Q: What does r2SCAN meta-GGA give for In5Al2P7 [R3m, #160]?
A: The a is 4.087 Å, the lattice constant c is 70.22 Å, the density is 4.143 g cm⁻³ and the mean nearest-neighbor separation is 2.470 Å.

In the lab, unstrained TaS2 (P63/mmc) shows a = 3.317, c = 12.11 Å (powder XRD). In the lab, unstrained TaS2 (hexagonal, P63/mmc) shows a density of 6.86 g/cm³.
Q: What does r2SCAN+D3(BJ) give for 2H-TaS2 [P63/mmc] (-3% biaxial strain in the (0001) plane)?
A: The a is 3.220 Å, the lattice constant c is 12.19 Å, the density is 7.438 g cm⁻³, the mean nearest-neighbor separation is 2.442 Å, the minimum distance from Ta to its nearest neighbors is 2.442 Å and the longest Ta bond length in the first coordination shell is 2.442 Å.

Task: estimate the r2SCAN meta-GGA result for TaRuO4 [Cmmm, #65].
Answer: a 6.632 Å, length of lattice vector b 6.683 Å, lattice constant c 3.059 Å, density 8.475 g cm⁻³ and mean nearest-neighbor separation 1.991 Å

Q: What does DFT (PBEsol) give for Sn2GePb5 [Pm, #6]?
A: The a is 8.173 Å, the length of lattice vector b is 4.695 Å, the lattice constant c is 8.220 Å, the density is 7.513 g cm⁻³, the mean nearest-neighbor separation is 2.810 Å and the cell angle beta (conventional cell) is 109.4 degrees.